{"compound": "beta-cristobalite SiO2", "space_group": "I-42d", "system": "at 4 GPa", "method": "r2SCAN", "remark": "doubtful", "hole mass (harmonic mean over directions) [m_e]": 5.111}
{"compound": "full-Heusler ZrNi2Sn", "method": "PBEsol", "density of states within about 0.2 eV of the Fermi level [states/eV per atom]": 0.574, "mean Fermi velocity [10⁵ m/s]": 3.774, "shear modulus (Hill average) [GPa]": 52.93, "Young's modulus (Hill average) [GPa]": 143.5, "elastic constant C11 [GPa]": 206.1, "elastic constant C12 [GPa]": 144.6}
{"compound": "TiC2", "space_group": "P6/mmm", "system": "on the lattice of TiB2", "method": "r2SCAN", "calculated band gap [eV]": 0.00}
{"compound": "γ-TiAl", "space_group": "P4/mmm", "system": "at 4 GPa", "method": "PBE", "remark": "without LO-TO splitting", "top optical phonon [cm-1]": 319}
{"compound": "ordered MoAs0.5P0.5", "space_group": "P-6m2", "method": "PET-OMAD-S (machine-learned potential)", "lowest optical phonon at the zone centre (negative if imaginary) [cm⁻¹]": 181.3}
{"compound": "NiAl", "space_group": "R-3m", "method": "r2SCAN", "density of states within about 0.2 eV of the Fermi level [states/eV per atom]": 0.383, "mean Fermi velocity [10⁵ m/s]": 6.552, "Drude plasma energy (mean over directions) [eV]": 6.441, "Drude plasma energy (in the basal plane) [eV]": 5.544, "Drude plasma energy (along c) [eV]": 7.938, "resistivity times mean free path, ρλ (mean over directions) [10⁻¹⁶ Ω m²]": 9.196}
{"compound": "MgMoN2", "space_group": "P63/mmc", "system": "+2% biaxial strain in the (0001) plane", "method": "PET-MAD-S 1.6 (machine-learned potential)", "energy relative to the unstrained cell [meV/atom]": 14.90, "mean in-plane stress, positive in tension [GPa]": 12.09}
{"compound": "CaCuO2", "space_group": "P4/mmm", "system": "+2% biaxial strain in the (100) plane", "method": "r2SCAN", "phonon-limited resistivity at 300 K [μΩ cm]": 7.5}
{"compound": "ordered In0.5Al0.5N", "space_group": "P3m1", "system": "+0.8% biaxial strain in the (0001) plane", "method": "AM05", "energy relative to the unstrained cell [meV/atom]": 1.544, "mean in-plane stress, positive in tension [GPa]": 2.329}
{"compound": "half-Heusler TiCoSb", "space_group": "F-43m", "system": "+1.2% biaxial strain in the (001) plane", "method": "PBEsol", "volume [Å³/atom]": 16.7}
{"compound": "LiPdIn2", "space_group": "Fm-3m", "method": "PET-OMAD-S (machine-learned potential)", "remark": "without LO-TO splitting", "top optical phonon [cm-1]": 309}
{"compound": "L12 NbZn3", "method": "r2SCAN", "calculated band gap [eV]": 0.00}
{"compound": "TiSnS4", "space_group": "I-4", "method": "PBEsol", "density [g/cm³]": 3.230, "mean distance to the nearest neighbour [Å]": 2.288, "lattice constant a [Å]": 5.466, "lattice constant c [Å]": 10.14, "mean distance from the Ti site to its 4 nearest neighbours [Å]": 2.263}
{"compound": "TiPdGe", "space_group": "F-43m", "system": "at 10 GPa", "measured": "TiPdGe (P-62m) at ambient pressure: volume = 15.52 Å³/atom (293 K, diffraction)", "method": "LDA", "volume [Å³/atom]": 15.7}
{"compound": "ordered Sc0.5Al0.5N", "space_group": "P4/nmm", "system": "+0.8% biaxial strain in the (001) plane", "method": "PET-OMat-S (machine-learned potential)", "volume [Å³/atom]": 10.3}
{"compound": "VMoN2", "space_group": "P-6m2", "method": "LDA", "density of states within about 0.2 eV of the Fermi level [states/eV per atom]": 0.534}
{"compound": "MoGeC2", "space_group": "R3m", "method": "PET-MAD-S 1.6 (machine-learned potential)", "energy of formation [eV/atom]": 0.53}
{"compound": "ZnAl2Se4", "space_group": "I-4", "method": "PET-OMAD-S (machine-learned potential)", "elastic constant C44 [GPa]": 37.47, "highest zone-centre vibration of the computed cell [cm⁻¹]": 374.2, "Poisson's ratio (Hill average)": 0.233, "longitudinal speed of sound in a polycrystal [km/s]": 4.185, "transverse speed of sound in a polycrystal [km/s]": 2.469, "elastic Debye temperature [K]": 284.2}
{"compound": "perovskite KMgF3", "method": "GW (G0W0@PBEsol)", "calculated smallest direct gap [eV]": 11.74}
{"compound": "Cd2BeSe3", "space_group": "I-4m2", "method": "PET-OMAD-S (machine-learned potential)", "bulk modulus [GPa]": 58}
{"compound": "ordered Cd0.5Zn0.5S", "space_group": "P-4m2", "system": "at 2 GPa", "method": "PBEsol", "lowest optical phonon at the zone centre (negative if imaginary) [cm⁻¹]": 59.02, "mean lattice thermal conductivity at 300 K [W/(m K)]": 13.07, "lattice thermal conductivity across the c axis at 300 K [W/(m K)]": 13.65, "lattice thermal conductivity along the c axis at 300 K [W/(m K)]": 11.90, "mean lattice thermal conductivity at 300 K with a single isotope of each element [W/(m K)]": 13.91}
{"compound": "InBPSb", "space_group": "R3m", "system": "+3% biaxial strain in the (0001) plane", "method": "HSE06@PBE", "calculated band gap [eV]": 0.95}
{"compound": "SrAlSiH", "space_group": "P3m1", "method": "PET-OMAD-S (machine-learned potential)", "bulk modulus [GPa]": 52}
{"compound": "zinc-blende SiGe", "space_group": "F-43m", "system": "at 1 GPa", "method": "LDA", "mean electron mass [m_e]": 0.26}